TaNb3AsBi3 (Pmm2), +2.4% uniaxial strain along [010], other dimensions held by DFT (PBEsol) (remark: without LO-TO splitting) → highest zone-center phonon frequency 234 cm⁻¹
ZnO (P3m1, #156), +2.4% biaxial strain in the (0001) plane, other dimensions held by Tersoff (force field) (remark: without LO-TO splitting) → highest zone-center phonon frequency 624 cm⁻¹ [experiment: unstrained ZnO (P63mc): highest zone-centre phonon 551.7 cm⁻¹ (single crystal, 10 K, inelastic neutron scattering)]
CsZnTlCl₄ (I4mm, #107) by HSE06 hybrid DFT (remark: without LO-TO splitting) → highest zone-center phonon frequency 248 cm⁻¹
NbGa (Cmcm, #63), -1.5% biaxial strain in the (010) plane by SevenNet-0 (machine-learned potential) (remark: without LO-TO splitting) → highest zone-center phonon frequency 282 cm⁻¹
CaMg₂H₆ (P4/mmm, #123), on the lattice of SrMg2H6 by HSE06 hybrid DFT (remark: without LO-TO splitting) → highest zone-center phonon frequency 1586 cm⁻¹
pyrochlore Ca₂Ta₂O₇ by r2SCAN meta-GGA (remark: without LO-TO splitting) → highest zone-center phonon frequency 911 cm⁻¹
LaPtGe3 (I4mm), -1.5% uniaxial strain along [001] by DFT (PBEsol) (remark: without LO-TO splitting) → highest zone-center phonon frequency 243 cm⁻¹
Sn₂SSeTe₂ (P3m1, #156), -2% biaxial strain in the (0001) plane by rVV10 (remark: without LO-TO splitting) → highest zone-center phonon frequency 244 cm⁻¹
Ta2Nb2CN (P3m1), +2% biaxial strain in the (11-20) plane, other dimensions held by PET-OMat-S (machine-learned potential) (remark: without LO-TO splitting) → highest zone-center phonon frequency 610 cm⁻¹
SrAgSeCl (P4/nmm, #129) by DFT (PBEsol) (remark: without LO-TO splitting) → highest zone-center phonon frequency 255 cm⁻¹
La₃Sb₂Te (P3̄m1, #164) by SevenNet-0 (machine-learned potential) (remark: without LO-TO splitting) → highest zone-center phonon frequency 131 cm⁻¹
Sc2InAlN4 (R3m) by DFT (PBEsol) (remark: without LO-TO splitting) → highest zone-center phonon frequency 674 cm⁻¹
A15 Ta₃Au by r2SCAN meta-GGA (remark: without LO-TO splitting) → highest zone-center phonon frequency 224 cm⁻¹
Ti₄N (Pm3̄m, #221) by DFT (PBEsol) (remark: without LO-TO splitting) → highest zone-center phonon frequency 619 cm⁻¹
LiBa₄CuC₂O₁₀ (I4̄2m, #121), +0.75% uniaxial strain along [100] by HSE06 hybrid DFT (remark: without LO-TO splitting) → highest zone-center phonon frequency 1499 cm⁻¹
MgLuZn (P6̄2m, #189) by PET-OMat-S (machine-learned potential) (remark: without LO-TO splitting) → highest zone-center phonon frequency 266 cm⁻¹